## MgZn2O3 [P-3m1, no. 164], (0001) in-plane biaxial strain of +4.5%, no out-of-plane cell relaxation
GGA-PBEsol results
remark: without LO-TO splitting
highest phonon wavenumber at q = 0 (without LO–TO splitting): 499 1/cm

## Mg2CrO4 [I4/mmm, no. 139]
MACE-MPA-0 (machine-learned potential) results
remark: without LO-TO splitting
highest phonon wavenumber at q = 0 (without LO–TO splitting): 731 1/cm

## TaSi [Fm-3m, no. 225]
CHGNet 0.3.0 (machine-learned potential) results
remark: without LO-TO splitting
highest phonon wavenumber at q = 0 (without LO–TO splitting): 386 1/cm

## Sc2GaN3 [P-3m1, no. 164]
SevenNet-0 (machine-learned potential) results
remark: without LO-TO splitting
highest phonon wavenumber at q = 0 (without LO–TO splitting): 648 1/cm

## Ga2AlP3 [P3m1, no. 156]
GGA-PBE results
remark: without LO-TO splitting
highest phonon wavenumber at q = 0 (without LO–TO splitting): 430 1/cm

## Pt3RuSiGe3 [Pm, no. 6]
PET-OMat-S (machine-learned potential) results
remark: without LO-TO splitting
highest phonon wavenumber at q = 0 (without LO–TO splitting): 361 1/cm

## RhAl3 [R-3m, no. 166]
GGA-PBEsol results
remark: without LO-TO splitting
highest phonon wavenumber at q = 0 (without LO–TO splitting): 363 1/cm

## MgZnSe2 [P3m1, no. 156]
GGA-PBE results
remark: without LO-TO splitting
highest phonon wavenumber at q = 0 (without LO–TO splitting): 282 1/cm

## MnFeB8 [P2/m, no. 10]
PET-OMat-S (machine-learned potential) results
remark: without LO-TO splitting
highest phonon wavenumber at q = 0 (without LO–TO splitting): 901 1/cm

## zincblende GaSb, +1% biaxial strain parallel to (001)
GGA-PBEsol results
remark: without LO-TO splitting
highest phonon wavenumber at q = 0 (without LO–TO splitting): 220 1/cm
expt.: GaSb (F-43m): highest zone-centre phonon 226 cm⁻¹ (by Raman scattering, on a bulk sample)

## PbSO4 [Pmn21, no. 31]
SevenNet-l3i5 (machine-learned potential) results
remark: without LO-TO splitting
highest phonon wavenumber at q = 0 (without LO–TO splitting): 1046 1/cm
expt.: PbSO4 (Pnma): highest zone-centre phonon 1157 cm⁻¹ (Raman)

## GeBi2Se2Te2 [Imm2, no. 44]
PET-OMat-S (machine-learned potential) results
remark: without LO-TO splitting
highest phonon wavenumber at q = 0 (without LO–TO splitting): 184 1/cm

## W2Ni [Fm-3m, no. 225]
LDA results
remark: without LO-TO splitting
highest phonon wavenumber at q = 0 (without LO–TO splitting): 181 1/cm

## hexagonal CdSe
GGA-PBE results
remark: without LO-TO splitting
highest phonon wavenumber at q = 0 (without LO–TO splitting): 175 1/cm

## MgSiNSb [P3m1, no. 156], ε_[0001] = +2%, uniaxial
RPBE results
remark: without LO-TO splitting
highest phonon wavenumber at q = 0 (without LO–TO splitting): 820 1/cm

## wurtzite BN, (11-20) in-plane biaxial strain of +1.6%, no out-of-plane cell relaxation
GGA-PBEsol results
remark: without LO-TO splitting
highest phonon wavenumber at q = 0 (without LO–TO splitting): 1094 1/cm
expt.: unstrained BN (hexagonal, AA' stacking, P63/mmc): highest zone-centre phonon 1367 cm⁻¹ (infrared spectroscopy)

## Ta5NbN6 [Cm, no. 8]
PET-OMat-S (machine-learned potential) results
remark: without LO-TO splitting
highest phonon wavenumber at q = 0 (without LO–TO splitting): 669 1/cm

## TiNbMo2 [C2/m, no. 12], +1.5% shear deformation between [001] and [010]
PET-OMat-S (machine-learned potential) results
remark: without LO-TO splitting
highest phonon wavenumber at q = 0 (without LO–TO splitting): 247 1/cm

## CdI2-type HfSe2, -0.8% biaxial strain parallel to (0001)
PBE+D3(BJ) results
remark: without LO-TO splitting
highest phonon wavenumber at q = 0 (without LO–TO splitting): 223 1/cm

## BaSnTi2O6 [Amm2, no. 38]
GGA-PBEsol results
remark: without LO-TO splitting
highest phonon wavenumber at q = 0 (without LO–TO splitting): 679 1/cm

## Ga4TeSe2S [P3m1, no. 156]
PET-MAD-S 1.6+D3(BJ) (machine-learned potential) results
remark: without LO-TO splitting
highest phonon wavenumber at q = 0 (without LO–TO splitting): 320 1/cm

## HfTiN2 [P4/mmm], -1.6% uniaxial strain along [110]
GGA-PBEsol results
remark: without LO-TO splitting
highest phonon wavenumber at q = 0 (without LO–TO splitting): 628 1/cm

## α-Zr [P63/mmc], -1.5% biaxial strain in the (10-10) plane
EAM (force field) results
remark: without LO-TO splitting
highest phonon wavenumber at q = 0 (without LO–TO splitting): 183 1/cm

## FeRu3PtNi3 [P-4m2, no. 115]
PET-OMat-S (machine-learned potential) results
remark: without LO-TO splitting
highest phonon wavenumber at q = 0 (without LO–TO splitting): 243 1/cm

## In2GaAl2Sb5 [Cm, no. 8]
PET-OMAD-S (machine-learned potential) results
remark: without LO-TO splitting
highest phonon wavenumber at q = 0 (without LO–TO splitting): 307 1/cm

## AuAgO [F-43m, no. 216]
SevenNet-0 (machine-learned potential) results
remark: without LO-TO splitting
highest phonon wavenumber at q = 0 (without LO–TO splitting): 109 1/cm

## NiMo [Pm-3m, no. 221]
vdW-DF-cx results
remark: without LO-TO splitting
highest phonon wavenumber at q = 0 (without LO–TO splitting): 69 1/cm

## Sn2Pb3Si3 [P3m1, no. 156]
MACE-MPA-0 (machine-learned potential) results
remark: without LO-TO splitting
highest phonon wavenumber at q = 0 (without LO–TO splitting): 269 1/cm

## BaZrO2Se [P4/mmm, no. 123]
GGA-PBEsol results
remark: without LO-TO splitting
highest phonon wavenumber at q = 0 (without LO–TO splitting): 334 1/cm

## Ge3Si [P-4m2, no. 115], ε_[001] = +1%, uniaxial
PET-OMat-S (machine-learned potential) results
remark: without LO-TO splitting
highest phonon wavenumber at q = 0 (without LO–TO splitting): 383 1/cm

## Ag2TaNbO6 [Fm-3m, no. 225]
GGA-PBEsol results
remark: without LO-TO splitting
highest phonon wavenumber at q = 0 (without LO–TO splitting): 944 1/cm

## RuCuAl12 [Amm2, no. 38], at p = 5 GPa
PET-OMat-S (machine-learned potential) results
remark: without LO-TO splitting
highest phonon wavenumber at q = 0 (without LO–TO splitting): 447 1/cm